LuTaC2 (R-3m)
functional: r2SCAN+DMFT at 600 K with a fixed double counting, paramagnetic
calculated paramagnetic-phase band gap from dynamical mean-field theory: 0.0 eV
mass enhancement m*/m from DFT+DMFT: 1.01
Sommerfeld coefficient γ per formula unit from DMFT: 1.3 mJ/(mol K²)
instantaneous on-site magnetic moment m_inst (DMFT): 1.572 Bohr magnetons
DMFT persistent local moment: 0.00 Bohr magnetons

LiTl2GaF6 (Fm-3m)
functional: r²SCAN
V/N: 13.8 Å³ per atom

TlCuSe2 (I-42d)
functional: r²SCAN
V/N: 25.7 Å³ per atom
measured: volume 24.81 Å³/atom (diffraction)

ilmenite-type CuVO3 (R-3)
functional: r2SCAN+rVV10
incompressibility: 178 GPa

ZrNi2ZnAl4 (I4/mmm)
functional: r²SCAN
calculated VBM–CBM gap: 0.00 eV

BaAg2Se2 (P-3m1)
functional: r2SCAN+rVV10
formation energy from the elements: -1.03 eV per atom

triclinic Mn4Al11
functional: PBEsol+DMFT at 600 K with a fixed double counting
share of the density of states projected onto magnetic ions at the poorer gap edge in dynamical mean-field theory (0 if there is no gap or a wide band sets it): 0.00 %

Sc3Ni3Ga (Cmcm)
functional: r²SCAN
formation energy from the elements: -0.54 eV per atom

Ba3Nb2O2(PO4)4 (P-1)
functional: r2SCAN+rVV10
formation energy from the elements: -2.96 eV per atom

corundum-type gallium(III) oxide
functional: r²SCAN
formation energy from the elements: -2.07 eV per atom
measured: Ga2O3 (C2/m): formation enthalpy -1089 kJ/mol (298.15 K)

LaVGe3 (P63/mmc), (21-30) surface
functional: r²SCAN
surface energy per unit area: 1.30 J/m^2

Sr3ZnAs2O9 (P-3m1)
functional: r2SCANh
calculated direct band gap: 1.19 eV
crystal density: 6.08 g/cm³
energy relative to competing phases: 198 meV/atom

ordered Mg0.25Zn0.75Se (I-42m)
functional: r²SCAN
formation energy from the elements: -0.99 eV per atom

Sr3SnCl8 (Pm)
functional: r2SCAN+rVV10
formation energy from the elements: -2.50 eV per atom

Fe3Ni (Cmmm)
functional: r²SCAN
maximum local moment m_max: 2.86 Bohr magnetons
magnetisation μ0M: 2.24 T
absolute value of the spin polarization at EF: 63 %
ferromagnetic stabilization energy relative to the lowest competing magnetic order: 42 meV per magnetic atom

Zr2RuAl3 (P63/mmc)
functional: r²SCAN
V/N: 17.1 Å³ per atom